DFT results

BAs (Fmm2), sheet, 2 layers by r2SCAN (remark: doubtful: the cell's symmetry or starting geometry may have kept it from a lower structure) -> electron affinity χ 4.30 eV
LiNbO3-type LiO3Ta (11-20), thickness t = 10.3 Å by vdW-DF-C09 -> electron affinity χ 3.42 eV
Pt3Se4S2, sheet by r2SCAN -> electron affinity χ 4.48 eV
CsF2H, (100) film, ~9 Å thick, indexed on the ordered crystal's axes by revTPSS -> electron affinity χ 0.81 eV
monoclinic GeN4Sn2 (010) (P21/m), thickness t = 6.6 Å by r2SCAN+D3(BJ) -> electron affinity χ 5.37 eV
argutite (GeO2), (100) surface plane, thickness t = 11.1 Å by HSE06@PBE -> electron affinity χ 5.95 eV
α-GeSe, sheet, thickness of 4 layers by PBE0@PBE -> electron affinity χ 3.24 eV; vs measured: GeSe (Pnma): electron affinity = 4.27 eV (ionisation energy less the band gap)
trigonal GaInSb2 (11-20) (P3m1), thickness t = 6.8 Å by LAK -> electron affinity χ 4.27 eV
CsBrF6 (R-3), (11-20) surface, 4.0 Å film by PBEsol -> electron affinity χ 4.44 eV
GaAlAs2 (Cm), (010) surface, 8.0 Å film by LDA -> electron affinity χ 4.20 eV
rock-salt ClNa (001) (Fm-3m), thickness t = 14.0 Å by HSE06@PBE -> electron affinity χ 1.34 eV; vs measured: ClNa (Fm-3m): electron affinity = 0.5 eV
Bi2InSbTe6, sheet by LAK (remark: doubtful) -> electron affinity χ 4.49 eV
rhombohedral NaS2Y (11-20) (R-3m), thickness t = 9.8 Å by rSCAN -> electron affinity χ 2.75 eV
rhombohedral MgO2Zn (11-20) (R-3m), thickness t = 8.9 Å by LDA -> electron affinity χ 3.89 eV
orthorhombic In2SSe (100) (Pmn21), thickness t = 4.0 Å by RPBE -> electron affinity χ 4.02 eV
trigonal AsGaInN (11-20) (P3m1), thickness t = 7.2 Å by r2SCAN+D3(BJ) -> electron affinity χ 4.45 eV